Mg₃N₂ (#194) by PET-OMAD-S (machine-learned potential) (remark: without LO-TO splitting) -> top zone-centre optical mode 664 cm⁻¹
NbRhSn (F-43m) by PET-OMAD-S (machine-learned potential) (remark: without LO-TO splitting) -> top zone-centre optical mode 226 cm⁻¹
LaAg₂ (#139) by DFT (PBEsol) (remark: without LO-TO splitting) -> top zone-centre optical mode 136 cm⁻¹
K₂CdSnS₄ (#5), uniaxial ε_[010] = +1.6%, ε_⊥ = 0 by r2SCAN meta-GGA (remark: without LO-TO splitting) -> top zone-centre optical mode 349 cm⁻¹
K2CaHfS4 (P2/m) by r2SCAN meta-GGA (remark: without LO-TO splitting) -> top zone-centre optical mode 315 cm⁻¹
ZrV₂C₂ (#166) by HSE06 hybrid DFT (remark: without LO-TO splitting) -> top zone-centre optical mode 643 cm⁻¹
MoPt2 (Immm), -1% uniaxial strain along [010] by PET-OMAD-S (machine-learned potential) (remark: without LO-TO splitting) -> top zone-centre optical mode 190 cm⁻¹
CuBi₂ReO₆ (#12) by r2SCAN meta-GGA (remark: without LO-TO splitting) -> top zone-centre optical mode 809 cm⁻¹
rock-salt ZrC (#225), ε_[111] = -1%, uniaxial by r2SCAN meta-GGA (remark: without LO-TO splitting) -> top zone-centre optical mode 414 cm⁻¹ [expt.: unstrained ZrC (Fm-3m): zone-centre TO phonon 13 THz (zone-centre optical mode, TO and LO not distinguished)]
CrCu₅ (#123), using the CrNi₅ cell parameters by r2SCAN meta-GGA (remark: without LO-TO splitting) -> top zone-centre optical mode 329 cm⁻¹
Pb₂SnS₂Te (#156) by r2SCAN meta-GGA (remark: without LO-TO splitting) -> top zone-centre optical mode 222 cm⁻¹
LaZnPO (R-3m), -1.5% uniaxial strain along [11-20] by r2SCAN meta-GGA (remark: without LO-TO splitting) -> top zone-centre optical mode 414 cm⁻¹
In₆PSb₅ (#21), external pressure of 1.5 GPa by DFT (PBEsol) (remark: without LO-TO splitting) -> top zone-centre optical mode 298 cm⁻¹
ZrS₂ (#166), external pressure of 1 GPa by r²SCAN+D3(BJ) (remark: without LO-TO splitting) -> top zone-centre optical mode 331 cm⁻¹ [expt.: ZrS2 (P-3m1) at ambient pressure: highest zone-centre phonon 335 cm⁻¹ (Raman at room temperature)]
Sr₄TeSe₃ (#166), using the Ba₄TeSe₃ cell parameters by r2SCAN meta-GGA (remark: without LO-TO splitting) -> top zone-centre optical mode 156 cm⁻¹
PbSi2CGe2 (Imm2) by r2SCAN meta-GGA (remark: without LO-TO splitting) -> top zone-centre optical mode 924 cm⁻¹
MgZnPb₂Br₈ (#12), ε_[010] = -3%, uniaxial by HSE06+D3(BJ) (remark: without LO-TO splitting) -> top zone-centre optical mode 244 cm⁻¹
TaWMo₄ (#65), -3% (010) biaxial strain by EAM (force field) (remark: without LO-TO splitting) -> top zone-centre optical mode 280 cm⁻¹
Sn3Si7 (I-4m2) by SevenNet-0 (machine-learned potential) (remark: without LO-TO splitting) -> top zone-centre optical mode 425 cm⁻¹
GeSH₂ (#8) by optB86b-vdW (remark: without LO-TO splitting) -> top zone-centre optical mode 4238 cm⁻¹
As₂Se₃ (#12), ε_[100] = -1.5%, uniaxial by HSE06+D3(BJ) (remark: without LO-TO splitting) -> top zone-centre optical mode 262 cm⁻¹
c-Hf₃N₄, ε_[110] = +3%, uniaxial by DFT (PBEsol) (remark: without LO-TO splitting) -> top zone-centre optical mode 675 cm⁻¹
CrNiP (#189) by r2SCAN meta-GGA (remark: without LO-TO splitting) -> top zone-centre optical mode 380 cm⁻¹
W₂RuPt (#123) by r2SCAN meta-GGA (remark: without LO-TO splitting) -> top zone-centre optical mode 215 cm⁻¹